## epsilon-Au3In, +1.6% strain applied along the [100] axis
PBEsol results
a-axis length: 4.782 Å
b: 5.841 Å
cell length c: 5.132 Å
mass per unit volume: 16.35 g/cm3
nearest-neighbor distance averaged over all atoms: 2.912 Å
shortest In–neighbor distance in the first coordination shell: 2.921 Å
experiment: Au3In (Pmmn): a = 4.746, b = 5.864, c = 5.168 Å (diffraction, on the paper's own axes)

## SnHfSiO6 (P2), -1.5% strain applied along the [010] axis
LDA results
a-axis length: 5.597 Å
b: 6.186 Å
cell length c: 5.693 Å
mass per unit volume: 3.967 g/cm3
nearest-neighbor distance averaged over all atoms: 1.749 Å
shortest O–neighbor distance in the first coordination shell: 1.617 Å

## Li5Cr4CoO10 (R-3m)
PBE+U results
a-axis length: 2.942 Å
cell length c: 72.10 Å

## K2Ti6V2O17 (C2/m)
PBE+U results
a-axis length: 15.88 Å
b: 3.831 Å
cell length c: 12.12 Å
β (conventional cell): 97.30 °

## Sc2PbS4 (Pnma)
PBE results
a-axis length: 11.79 Å
b: 3.781 Å
cell length c: 13.76 Å
mass per unit volume: 4.606 g/cm3
nearest-neighbor distance averaged over all atoms: 2.644 Å
experiment: a = 11.659, b = 3.753, c = 13.693 Å (diffraction, on the paper's own axes); Sc2PbS4 (orthorhombic): density = 4.711 g/cm³ (X-ray density)

## CoRu3Si4 (Pm), +1.5% strain applied along the [100] axis
PBE results
a-axis length: 5.771 Å
b: 2.943 Å
cell length c: 6.259 Å
mass per unit volume: 7.412 g/cm3
nearest-neighbor distance averaged over all atoms: 2.407 Å
shortest Co–neighbor distance in the first coordination shell: 2.356 Å

## TiCd (P4/nmm)
PBEsol results
a-axis length: 2.867 Å
cell length c: 8.875 Å
mass per unit volume: 7.299 g/cm3
nearest-neighbor distance averaged over all atoms: 2.837 Å
experiment: a = 2.904 Å (TiCu type (B11))

## Cu2CoSnSe4 (Fmm2)
PBEsol results
a-axis length: 7.915 Å
b: 7.973 Å
cell length c: 11.06 Å
mass per unit volume: 5.907 g/cm3
nearest-neighbor distance averaged over all atoms: 2.370 Å
shortest Sn–neighbor distance in the first coordination shell: 2.634 Å
experiment: Cu2CoSnSe4 (tetragonal, I-42m): density = 5.6699 g/cm³ (calculated from X-ray cell)

## ScInSiGeO7 (P1), under biaxial strain of +2.4% in the (001) plane
PBEsol results
a-axis length: 4.945 Å
b: 5.567 Å
cell length c: 5.346 Å
mass per unit volume: 4.500 g/cm3
nearest-neighbor distance averaged over all atoms: 1.766 Å
shortest In–neighbor distance in the first coordination shell: 2.067 Å

## ordered Ge0.875Si0.125 (P3m1)
PBE results
a-axis length: 4.042 Å
cell length c: 13.26 Å
mass per unit volume: 4.749 g/cm3
nearest-neighbor distance averaged over all atoms: 2.466 Å
shortest Ge–neighbor distance in the first coordination shell: 2.425 Å
largest Ge–ligand distance in the first coordination shell: 2.515 Å

## La2Co3Ni9P7 (P-6)
PBE results
a-axis length: 9.144 Å
cell length c: 3.729 Å

## CsCu2I3 (Cmcm)
PBEsol results
a-axis length: 10.06 Å
b: 13.08 Å
cell length c: 6.095 Å
mass per unit volume: 5.304 g/cm3
nearest-neighbor distance averaged over all atoms: 2.816 Å
experiment: a = 10.548, b = 13.172, c = 6.097 Å (diffraction, on the paper's own axes), density = 5.01 g/cm³ (single crystal)

## HfZr4V2N7 (Cm), -2% biaxial strain in the (001) plane
PBEsol results
a-axis length: 10.16 Å
b: 3.066 Å
cell length c: 9.530 Å
mass per unit volume: 8.348 g/cm3
nearest-neighbor distance averaged over all atoms: 2.129 Å
shortest Hf–neighbor distance in the first coordination shell: 2.158 Å

## ordered CdTe0.25S0.75 (P-43m), +2.4% strain applied along the [111] axis
PBEsol results
a-axis length: 6.016 Å
mass per unit volume: 5.139 g/cm3
nearest-neighbor distance averaged over all atoms: 2.580 Å
shortest S–neighbor distance in the first coordination shell: 2.551 Å
largest S–ligand distance in the first coordination shell: 2.565 Å
mean transverse strain ε_trans: -0.753 %

## Ag2Pb2Fe3O6 (C2/m)
PBE+U results
a-axis length: 6.361 Å
b: 10.92 Å
cell length c: 6.321 Å
β (conventional cell): 90.50 °

## HfW3Mo2N6 (P-3m1)
PBEsol results
a-axis length: 2.855 Å
cell length c: 17.22 Å
mass per unit volume: 13.74 g/cm3
nearest-neighbor distance averaged over all atoms: 2.175 Å
shortest Hf–neighbor distance in the first coordination shell: 2.256 Å
largest Hf–ligand distance in the first coordination shell: 2.256 Å

## Ga3ScAl2N6 (P31m), +1% biaxial strain in the (0001) plane
PBEsol results
a-axis length: 5.639 Å
cell length c: 5.066 Å
mass per unit volume: 4.667 g/cm3
nearest-neighbor distance averaged over all atoms: 1.935 Å
shortest Al–neighbor distance in the first coordination shell: 1.892 Å
largest Al–ligand distance in the first coordination shell: 1.903 Å

## YScIn2N4 (Pmmm), +1% strain applied along the [001] axis
PBEsol results
a-axis length: 3.281 Å
b: 4.691 Å
cell length c: 6.650 Å
mass per unit volume: 6.807 g/cm3
nearest-neighbor distance averaged over all atoms: 2.305 Å
shortest N–neighbor distance in the first coordination shell: 2.271 Å

## NaFeO2 (C2/m), under biaxial strain of -1.5% in the (001) plane
PBE results
a-axis length: 5.293 Å
b: 2.967 Å
cell length c: 5.695 Å
mass per unit volume: 4.333 g/cm3
nearest-neighbor distance averaged over all atoms: 2.114 Å
shortest O–neighbor distance in the first coordination shell: 2.028 Å
experiment: unstrained NaFeO2 (phase not stated): density = 4.05 g/cm³

## GaAl5P2Sb4 (Cm), +1.5% strain applied along the [010] axis
PBEsol results
a-axis length: 15.43 Å
b: 4.242 Å
cell length c: 9.984 Å
mass per unit volume: 3.986 g/cm3
nearest-neighbor distance averaged over all atoms: 2.521 Å
shortest Al–neighbor distance in the first coordination shell: 2.447 Å

## rhombohedral LaFeO3, ferromagnetic order
PBE results
a-axis length: 5.558 Å
cell length c: 13.32 Å
mass per unit volume: 6.784 g/cm3
nearest-neighbor distance averaged over all atoms: 2.073 Å
experiment: LaFeO3 (orthorhombic, Pnma): density = 6.63 g/cm³

## Hf4CN3 (Pmmm), +2.4% uniaxial strain along [001]
PBE results
a-axis length: 3.206 Å
b: 4.538 Å
cell length c: 6.618 Å
mass per unit volume: 13.25 g/cm3
nearest-neighbor distance averaged over all atoms: 2.269 Å
shortest Hf–neighbor distance in the first coordination shell: 2.269 Å

## Na6MnO4 (P6_3mc)
PBEsol results
a-axis length: 7.645 Å
cell length c: 5.869 Å
mass per unit volume: 2.872 g/cm3
nearest-neighbor distance averaged over all atoms: 2.179 Å

## Hf2ZrTiO8 (Pm)
PBEsol results
a-axis length: 5.336 Å
b: 3.401 Å
cell length c: 7.575 Å
mass per unit volume: 7.785 g/cm3
nearest-neighbor distance averaged over all atoms: 2.019 Å
β (conventional cell): 104.5 °